Simulation summary

At the r2SCAN meta-GGA level, Pt₃Cu₄Al (space group R3m, No. 160) shows a lattice constant a of 2.722 Å and a lattice constant c of 50.54 Å.
At the HSE06+D3 level, Hf₅SSe₈Te (space group Cm, No. 8) shows a lattice constant a of 6.485 Å, a lattice constant b of 18.72 Å, a lattice constant c of 6.421 Å, a density of 7.173 g/cm³, a mean distance to the nearest neighbour of 2.633 Å and a β of the conventional cell of 90.86 °.
At the r2SCAN meta-GGA level, TiIrGe (space group P-6m2, No. 187) shows a lattice constant a of 4.252 Å and a lattice constant c of 2.868 Å.
At the HSE06 hybrid DFT level, Sn₂F₃Cl (space group P2₁3, No. 198) shows a lattice constant a of 7.956 Å.
According to DFT (PBEsol), Fe₄Co₄PtNi (space group Amm2, No. 38) has a lattice constant a of 3.519 Å, a lattice constant b of 3.583 Å, a lattice constant c of 17.87 Å, a density of 10.51 g/cm³, a mean distance to the nearest neighbour of 2.479 Å and a shortest distance between two atoms of 2.455 Å.
Measurements on ErPd2Si2 (I4/mmm) find a = 4.099, c = 9.876 Å (tetragonal ThCr2Si2-type, 300 K, powder X-ray diffraction). According to DFT (PBEsol), ErPd₂Si₂ (space group I4/mmm, No. 139) has a lattice constant a of 4.091 Å, a lattice constant c of 9.930 Å, a density of 8.716 g/cm³, a mean distance to the nearest neighbour of 2.525 Å and a shortest distance between two atoms of 2.318 Å.
According to DFT (PBEsol), a gallium substitutional on indium in L12 UIn₃ (site fraction 1/24) has a lattice constant a of 4.546 Å, a mean distance from the doped site to its 12 nearest neighbours of 3.182 Å and a change in volume per atom of -0.816 %.
At the r2SCAN meta-GGA level, a manganese substitutional on niobium in niobium(II) oxide (NbO) (space group Pm-3m, No. 221) (site fraction 1/12) shows a lattice constant a of 4.208 Å, a mean distance from the doped site to its 4 nearest neighbours of 2.125 Å and a change in volume per atom of -0.696 %.
At the r2SCAN meta-GGA level, KCO₂H (space group Cmcm, No. 63) shows a lattice constant a of 5.894 Å, a lattice constant b of 6.749 Å, a lattice constant c of 6.883 Å, a density of 2.041 g/cm³, a mean distance to the nearest neighbour of 1.509 Å and a shortest distance between two atoms of 1.108 Å.
At the r2SCAN meta-GGA level, an antimony substitutional on germanium in InGeO₃ (space group P-31m, No. 162) (site fraction 1/6) shows a lattice constant a of 5.380 Å, a lattice constant c of 6.128 Å, a mean distance from the doped site to its 3 nearest neighbours of 1.954 Å and a change in volume per atom of 4.825 %.
In the lab, IrAsTe (pyrite type, Pa-3) shows a density of 11.19 g/cm³ (298 K, X-ray density). At the r2SCAN meta-GGA level, IrAsTe (space group Pmn2₁, No. 31) shows a lattice constant a of 3.939 Å, a lattice constant b of 5.067 Å, a lattice constant c of 6.210 Å, a density of 10.58 g/cm³, a mean distance to the nearest neighbour of 2.531 Å and a shortest distance between two atoms of 2.486 Å.
As measured, TaV2 (Fd-3m) has a = 7.16 Å (MgCu2 type, neutron diffraction). At the r2SCAN meta-GGA level, TaV₂ Laves phase (space group Fd-3m, No. 227) shows a lattice constant a of 7.101 Å, a density of 10.49 g/cm³, a mean distance to the nearest neighbour of 2.655 Å and a mean distance from V to its 6 nearest neighbours of 2.510 Å.
According to DFT (PBEsol), a manganese substitutional on cobalt in Mo₃Co (space group Pm-3n, No. 223) (site fraction 1/8) has a lattice constant a of 4.834 Å, a mean distance from the doped site to its 12 nearest neighbours of 2.707 Å and a change in volume per atom of 0.231 %.
According to DFT (PBEsol), Tl2Te (space group Cmcm) has a lattice constant a of 4.520 Å, a lattice constant b of 7.799 Å, a lattice constant c of 11.76 Å, a density of 8.597 g/cm³, a mean distance to the nearest neighbour of 3.185 Å and a mean distance from Tl to its 6 nearest neighbours of 3.301 Å.
At the r2SCAN meta-GGA level, Cd₂ZnS₂Se (space group R3, No. 146) shows a lattice constant a of 7.074 Å and a lattice constant c of 20.23 Å.
At the r2SCAN meta-GGA level, Sc₃Pd₂In₄ (space group P3, No. 143) shows a lattice constant a of 7.716 Å and a lattice constant c of 3.563 Å.
At the r2SCAN meta-GGA level, a tantalum substitutional on tungsten in ordered Mo₀.₅W₀.₅O₃ (space group P4mm, No. 99) (site fraction 1/4) shows a lattice constant a of 5.323 Å, a lattice constant c of 4.007 Å, a mean distance from the doped site to its 5 nearest neighbours of 1.936 Å and a change in volume per atom of 0.882 %.
Experiment gives NdOBr (P4/nmm) a = 4.024 Å (powder X-ray diffraction). According to DFT (PBEsol), NdOBr (space group P4/nmm) has a lattice constant a of 3.967 Å, a density of 6.761 g/cm³, a mean distance to the nearest neighbour of 2.592 Å and a shortest distance between two atoms of 2.298 Å.
At the HSE06 hybrid DFT level, InPS3Se (space group P1) shows a lattice constant a of 5.823 Å, a lattice constant b of 5.934 Å and a lattice constant c of 6.138 Å.
According to DFT (PBEsol), Y₂CdGe₂ (space group P4/mbm, No. 127) has a lattice constant a of 7.213 Å and a lattice constant c of 4.154 Å.
According to r2SCAN meta-GGA, a calcium substitutional on yttrium (8-fold site) in Y₅Ge₃ (space group P6₃/mcm, No. 193) (site fraction 1/20) has a lattice constant a of 8.500 Å, a lattice constant c of 6.459 Å, a mean distance from the doped site to its 8 nearest neighbours of 3.142 Å and a change in volume per atom of 0.329 %.
At the DFT (PBEsol) level, Co substituting for Ni in Mg2PdNi (space group P4/mmm) (12.5% Co) shows a lattice constant a of 4.188 Å, a lattice constant c of 3.330 Å, a mean distance from the doped site to its 12 nearest neighbours of 2.765 Å and a change in volume per atom of -0.116 %.
At the r2SCAN meta-GGA level, In₇SnAs₅Sb (space group P1, No. 1) (distant pair) shows a lattice constant a of 8.659 Å, a lattice constant b of 10.00 Å, a lattice constant c of 11.69 Å and a shortest distance between the two Sn atoms of 6.105 Å.
According to r2SCAN meta-GGA, substitutional nickel (site 1 of 2) in manganese metal (Mn) (space group P6₃/mmc, No. 194) (Ni doping level: 4.17%) has a lattice constant a of 2.458 Å, a lattice constant c of 11.95 Å, a mean distance from the doped site to its 12 nearest neighbours of 2.452 Å and a change in volume per atom of -0.081 %.
According to r2SCAN meta-GGA, Au₃Cu₇Ga₄ (space group P-1, No. 2) has a lattice constant a of 4.083 Å, a lattice constant b of 6.472 Å and a lattice constant c of 8.077 Å.
According to rVV10, a bismuth substitutional on zirconium in zirconium trisulphide (ZrS₃) (space group P2₁/m, No. 11) (site fraction 1/8) has a lattice constant a of 5.218 Å, a lattice constant b of 3.730 Å, a lattice constant c of 9.156 Å, a mean distance from the doped site to its 8 nearest neighbours of 2.913 Å and a change in volume per atom of 3.357 %.
According to r2SCAN meta-GGA, a palladium substitutional on calcium in cubic monocalcium silicate perovskite (Pd doping level: 12.5%) (remark: doubtful: the cells may differ in a second way, such as a distortion that only some of them made, so their differences needn't come from the stated change) has a lattice constant a of 3.575 Å, a mean distance from the doped site to its 12 nearest neighbours of 2.544 Å and a change in volume per atom of 0.003 %.
According to r2SCAN meta-GGA, a calcium substitutional on yttrium in YZn₆Ga₂ (space group P4/mmm, No. 123) (site fraction 1/4) has a lattice constant a of 4.035 Å, a lattice constant c of 9.046 Å, a mean distance from the doped site to its 16 nearest neighbours of 3.259 Å and a change in volume per atom of 0.591 %.
At the r2SCAN meta-GGA level, a palladium substitutional on rhodium in HfRhNi₂ (space group P4/mmm, No. 123) (site fraction 1/8) shows a lattice constant a of 3.761 Å, a lattice constant c of 3.823 Å, a mean distance from the doped site to its 12 nearest neighbours of 2.686 Å and a change in volume per atom of 0.142 %.
According to DFT (PBEsol), a lanthanum substitutional on yttrium (next to 2 As and 4 Se) in Y₄AsSe₃ (space group Pm-3m, No. 221) (site fraction 1/16) has a lattice constant a of 5.726 Å, a mean distance from the doped site to its 6 nearest neighbours of 2.930 Å and a change in volume per atom of 1.242 %.
At the r2SCAN+rVV10 level, Mo3VTe8 (space group P-6m2) shows a lattice constant a of 3.556 Å and a lattice constant c of 28.25 Å.
At the r2SCAN meta-GGA level, AuCu₄Sn₃ (space group Pmm2, No. 25) shows a lattice constant a of 4.212 Å, a lattice constant b of 4.989 Å and a lattice constant c of 6.866 Å.